Computed values

Calculations on NbNiAs (Pnma) with r²SCAN+rVV10 yield a density of 8.96 g/cm³, an energy above competing phases of -25 meV/atom, a cohesive energy of 5.52 eV/atom and a states at Fermi level of 0.15 per eV per atom.
Calculations on ZrFeCo (Imma) with r²SCAN yield a shear modulus of 68 GPa and a Young's modulus of 176 GPa.
Experimentally, Fe12As5 (R3) has a volume of 12.74 Å³/atom (diffraction). With r²SCAN, we obtain for Fe12As5 (R32) a volume of 13.0 Å³ per atom.
Calculations on MgMo2O4 (Fd-3m) (u: 4.2, j: 0.64, double counting: following, bands: pbesol, kelvin: 600) with PBEsol+DMFT at 600 K with U = 4.2 eV and J = 0.64 eV yield a magnetic ions' share of the states at the poorer edge of the gap by DMFT, taken as 0 if there is no gap or a wide band sets it of 84 %.